MACE-MPA-0+D3(BJ) (machine-learned potential) gives BST50 (BaSrTi2O6) (space group Fm-3m) a volume of 12 Å³/atom.
GW (G0W0 from PBE) predicts that cubic BAs (space group F-43m) has a calculated band gap of 1.7 eV. When BAs (F-43m) is measured, the band gap is 1.8 eV (approximate value).
WC gives Ti3VSi4 (space group Pmmm) (remark: doubtful: it includes the strain energy of another functional's geometry) an energy of formation of -0.5 eV/atom.
PBEsol predicts that Zn4PTe2Br (space group Pmm2) has a hole mass (harmonic mean over directions) of 0.357 m_e.
PBE predicts that NaSr2MnAs3 (space group Cm) has a calculated gap between filled and empty bands at the mesh's k-points, which can be wider than the band gap (0 if under 0.1 eV) of 0.00 eV.
LDA predicts that PtSSe (space group P1) (remark: doubtful: it includes the strain energy of another functional's geometry) has an energy relative to the C2/m order of -4.911 meV/atom.
PBE+D3(BJ) gives AgAlCl2Br2 (space group Cm) a mean distance from the Ag site to its 5 nearest neighbours of 2.797 Å.
PBEsol predicts that lacunar spinel Mo4GaSe8 (biaxially strained by +0.5% in the (111) plane) (remark: doubtful: the cells may differ in a second way, such as a distortion that only some of them made, so their differences needn't come from the stated change) has a volume of 20 Å³/atom. In experiments on unstrained Mo4GaSe8 (F-43m), the volume is 20.17 Å³/atom (100 K, diffraction).
PBE+D3(BJ) predicts that Fe4AsPCl2 (space group P4mm) (biaxially strained by +2% in the (001) plane) has a calculated band gap of 0.0 eV.
BLYP predicts that AlGa2P3 (space group P3m1) (using the AlGa2As3 cell parameters) has a calculated smallest direct gap of 1.051 eV.
PBE gives Li2PdP2O7 (space group Imma) (remark: doubtful) a hole mass (harmonic mean over directions) of 1.363 m_e.
PBEsol predicts that ordered InAs0.5Sb0.5 (space group P3m1) has a density of 5.642 g/cm³, a mean distance to the nearest neighbour of 2.693 Å, a lattice constant a of 4.460 Å, a lattice constant c of 21.85 Å and a mean distance from the In site to its 4 nearest neighbours of 2.733 Å.
r2SCAN predicts that AlB3As4 (space group Imm2) has a calculated band gap of 0.7 eV.
PBE predicts that Co5Ru3 (space group P-6m2) has an energy of formation of 0.1 eV/atom.
PBEsol predicts that TaTi3Si4 (space group Pmmm) (+2% axial strain along [001] at fixed cross-section) has a density of states within about 0.2 eV of the Fermi level of 0.565 states/eV per atom, an energy relative to the unstrained cell of 4.207 meV/atom and a uniaxial stress, positive in tension of 5.125 GPa.
LDA gives KGaHg2 (space group F-43m) (using the KIn2Ga cell parameters) a density of states within about 0.2 eV of the Fermi level of 0.445 states/eV per atom and a mean Fermi velocity of 8.533 10⁵ m/s.
r2SCAN gives PbCaTi2O6 (space group P4/mmm) a calculated band gap of 1.9 eV.
LDA predicts that hafnium monochloride (HfCl) (space group R-3m) has a volume of 20 Å³/atom.
GW (G0W0 from PBE) predicts that ordered GaP0.5As0.5 (space group Pmn2_1) (biaxially strained by -1% in the (001) plane) (remark: doubtful: the k-points may have missed a band edge, or a crossing of bands) has a calculated band gap of 1.8 eV. In the lab, unstrained GaP0.5As0.5 (alloy, F-43m) shows a band gap of 2.0 eV (300 K).
PBE+D3(BJ) gives rubidium iodide (RbI) (space group Fm-3m) (using the KI cell parameters) a calculated smallest direct gap of 4.229 eV. In experiments on unstrained RbI (Fm-3m), the band gap is 6.2 eV (at an uncertain temperature).
PBE gives MnFe2Ni3 (space group Pmma) (+1.5% uniaxial strain along [001]) a volume of 11 Å³/atom.
PBEsol predicts that ordered Hf0.25Zr0.75O2 (space group P-4m2) has a calculated smallest direct gap of 4.058 eV.
HSE06 gives GeTi3O8 (space group C222) (using the HfTi3O8 cell parameters) a calculated smallest direct gap of 3.956 eV.
PBE gives GaSc4Al2N7 (space group I4mm) (biaxially strained by +0.75% in the (110) plane) a hole mass (harmonic mean over directions) of 0.354 m_e, an energy relative to the unstrained cell of 1.382 meV/atom and a mean in-plane stress, positive in tension of 2.925 GPa.
HSE06 gives LaAlTa2O8 (space group C2) (biaxially strained by +1% in the (100) plane) a calculated smallest direct gap of 5.034 eV.
PBEsol predicts that θ-alumina (space group C2/m) (biaxially strained by +1% in the (001) plane) has a volume of 10 Å³/atom. Measurements on unstrained Al2O3 (C2/m) find a volume of 9.37 Å³/atom (diffraction).
PET-OMat-S (machine-learned potential) gives Fe2Mn3 (space group I4/mmm) (remark: not the ground state) a volume of 11 Å³/atom.
PBE gives Mo4AlSe8 (space group R3m) a volume of 21 Å³/atom.
PBE gives PdNi3Ge4 (space group Pm) (at 5 GPa) a density of states at the Fermi level of 0.259 states/eV per atom.
rVV10 predicts that MoSnTe4 (space group P3m1) (remark: doubtful) has a density of states within about 0.2 eV of the Fermi level of 0.779 states/eV per atom.
r2SCAN predicts that α-diplatinum silicide has a density of states within about 0.2 eV of the Fermi level of 0.236 states/eV per atom and a mean Fermi velocity of 11.09 10⁵ m/s.
r2SCAN+SOC predicts that rock-salt scandium nitride has a calculated smallest direct gap of 1.275 eV. In the lab, ScN (Fm-3m) shows a smallest direct gap of 2.1 eV (rock-salt).